{"compound": "Heusler Pd2ScSn", "method": "r2SCAN", "net spin moment [Bohr magnetons per atom]": 0.00}
{"compound": "MnNi3Sc2", "space_group": "P63/mmc, #194", "method": "r2SCAN", "modulus of rigidity [GPa]": 64, "Young's modulus (Y) [GPa]": 166}
{"compound": "LaPd4Sb2", "space_group": "P42/mnm, #136", "system": "(201) slab", "method": "r2SCAN", "vacuum work function [eV]": 4.12}
{"compound": "FeS4Yb2", "space_group": "Fd-3m, #227", "method": "r2SCAN", "attenuation length at a wavelength of 30.4 nm from time-dependent DFT [nm]": 24.2, "attenuation length at a wavelength of 58.4 nm from time-dependent DFT [nm]": 19.0, "30.4 nm reflectivity calculated with time-dependent DFT [%]": 0.57, "58.4 nm reflectivity calculated with time-dependent DFT [%]": 7}
{"compound": "Hg2BeTe3", "space_group": "Cmc21", "system": "(010) surface", "method": "r2SCAN", "surface energy σ [J/m^2]": 0.18}
{"compound": "MnAl2Si", "space_group": "P42/mnm", "system": "(101) surface, no spin", "method": "r2SCAN", "remark": "may be polar", "surface energy σ [J/m^2]": 1.89}
{"compound": "LuMoO4", "space_group": "P-1, #2", "method": "r²SCAN0", "net spin moment [Bohr magnetons per atom]": 0.00}
{"compound": "Ba3NaO21Ta3Ti5", "space_group": "Cmc21, #36", "method": "LDA", "D_calc [g/cm3]": 6.33, "energy above the lowest-energy combination of other phases [meV/atom]": 30}
{"compound": "AgHgS", "space_group": "C2/m, #12", "method": "r2SCAN", "net spin moment [Bohr magnetons per atom]": 0.00}
{"compound": "half-Heusler FeSbTi", "method": "r²SCAN+rVV10", "D_calc [g/cm3]": 7.03, "energy above the lowest-energy combination of other phases [meV/atom]": 24, "atomization energy per atom [eV per atom]": 4.57, "DOS(EF) [per eV per atom]": 0.40}
{"compound": "Bi8Pt3Rh", "space_group": "P2/m, #10", "system": "(100) slab", "method": "r²SCAN+rVV10", "vacuum work function [eV]": 4.45}
{"compound": "lanthanum tungsten nitride (LaWN3)", "space_group": "R3c, #161", "method": "r2SCAN", "lattice contribution to the thermal conductivity along a at 300 K (Boltzmann transport, r2SCAN functional) [W/m-K]": 7.80, "lattice thermal conductivity along the b axis at 300 K (BTE, r2SCAN) [W/m-K]": 7.80, "κL along c at 300 K (r2SCAN-BTE) [W/m-K]": 6.92, "phonon mean free path at 50% cumulative lattice thermal conductivity at 300 K (BTE, r2SCAN) [nm]": 15.8, "Tr(κL)/3 of the isotopically pure material at 300 K (BTE, r2SCAN functional) [W/m-K]": 7.52, "4ph scattering rate Γ_4ph normalised by the total rate for heat-carrying modes at 300 K (BTE with r2SCAN force constants) [%]": 5.9}
{"compound": "Bi14MoO24", "space_group": "P1, #1", "system": "gap: HSE06, wavelength: 589, thickness: 500", "method": "r²SCAN with independent particles and HSE06's gap, at long wavelengths", "n(0) (IPA)": 2.255, "long-wavelength birefringence in the independent-particle approximation": 0.011}
{"compound": "AgFO", "space_group": "P-1, #2", "method": "HSE06", "remark": "without spin-orbit coupling", "valence-band Nv*K* at the HSE06 level": 3.7, "minimum effective mass of holes over all directions at the HSE06 level [m_e]": 0.72, "minimum vertical separation between the two highest valence bands near the VBM (HSE06) [eV]": 0.01, "assured valence-band Fermi surface complexity factor Nv*K* from HSE06": 3.1, "assured hole DOS mass mdh calculated with the HSE06 hybrid functional [m_e]": 2.61}
{"compound": "L21 AlCu2Sc", "method": "r²SCAN, with independent particles", "film extinction coefficient at 365 nm": 2.05, "optical constant n of the film at a wavelength of 365 nm": 3.02}
{"compound": "chalcopyrite zinc tin arsenide", "method": "HSE06+D3", "V/N [Å³/atom]": 24.4, "experimental value": "volume 25.04 Å³/atom (diffraction)"}